How well do first-principles methods describe LiSrBS3 (Pnma)?

Volume: calculated: r²SCAN+rVV10 19.9 Å³/atom; r2SCAN meta-GGA 20.29 Å³/atom | experiment: 20.16 Å³/atom (diffraction)